DFT results

KTl3Se2 (C2/m) was studied in r²SCAN, where its calculated EP at the smallest direct gap equals 0.87 eV.
Within r²SCAN+rVV10, In₄K (I4/mmm) (wavelength: 633, thickness: 10) is found to have a color coordinate b* of 5, a metric chroma (C*) of 6, a solar absorption efficiency of a flat surface of 39 %, a T_vis (daylight, 10 nm thick film) of 19 %, a width of the energy window where the principal components of Re ε differ in sign of 0.00 eV and an absolute reflectance anisotropy between polarizations at 633 nm of 1 points.
Within r²SCAN, a (101̄0)-oriented surface of Mg₄Bi₂O₉ (P3̄c1) is found to have a surface energy per unit area of 1.36 J/m2.
Within r²SCAN, for one domain at 0 K, wurtzite-stannite CZGS (Pmn2₁) is found to have an absolute c-axis piezoelectric strain coefficient d33 of 1.4 pC/N.
Ba₄CaCu₂O₉C (Cmm2) was studied in r²SCAN+U+rVV10, where its density equals 5.38 g cm⁻³.
Within HSE06, Ag3PSe4 (I-42m) is found to have a calculated smallest direct band-gap energy Eg,dir of 1.38 eV.
AlTb₃S₆ (Cmc2₁) was studied in Boltzmann equation in r²SCAN+rVV10, where its Wigner coherence term as a fraction of the total lattice thermal conductivity at 300 K (r2SCAN, Boltzmann transport) equals 4.58 %, its lattice thermal conductivity anisotropy ratio κ_max/κ_min at 300 K (BTE, r2SCAN) equals 1.34, its smallest eigenvalue of the κL tensor at 300 K (r2SCAN-BTE) equals 3.15 W/m-K, its mean relative phonon linewidth at 300 K (BTE, r2SCAN) equals 1.51 % and its average lattice thermal conductivity at 300 K (r2SCAN+rVV10) equals 3.86 W/m-K.
Ba3BiBO3 (P63/mmc) was studied in phonons at Γ and the response to a field (r²SCAN+rVV10), where its static dielectric constant εs (AMSET input) equals 12.9 and its effective phonon energy for polar optical scattering equals 27 meV.
Within phonons alone in r²SCAN, at 300 K, Nb₃Ba₂KO₉ (P3̄m1) is found to have an electron MFP at 300 K (r²SCAN, incl. SOC correction if any) of 15.4 nm and a r2SCAN electron-phonon resistivity at 300 K, SOC-corrected where applicable of 14.35 μΩ-cm.
Within r²SCAN, Ag5Au4Zn2 (P-1) is found to have a heat of formation of -0.10 eV per atom.
AgSn2Te3 (P-3m1) was studied in r²SCAN, where its magnetic moment equals 0.00 μ_B/atom.
Within r²SCAN+rVV10, AsTeSe₃ (P2₁/m) is found to have a density of 5.63 g cm⁻³, an energy above the convex hull of competing phases of 85 meV/atom, a cohesive energy of 2.72 eV per atom and a DOS at EF of 0.25 per eV per atom.
double perovskite ReMnCa₂O₆ (P2₁/c) was studied in r²SCAN+U, where its heat of formation equals -2.59 eV per atom.
W3Al2C (P4132) was studied in r²SCAN, where its atomic volume equals 13.4 A^3/atom.
Within HSE06+D3, Ga₂ZnGeN₄ (Pmn2₁) is found to have a calculated E_gap of 3.41 eV. As measured, Ga2ZnGeN4 (alloy, P63mc) has a band gap of 3.02 eV.
Within r²SCAN, from the Fermi surface, Nb₃Tl₂Se₆ (R32) is found to have a mean plasma frequency of 1.86 eV.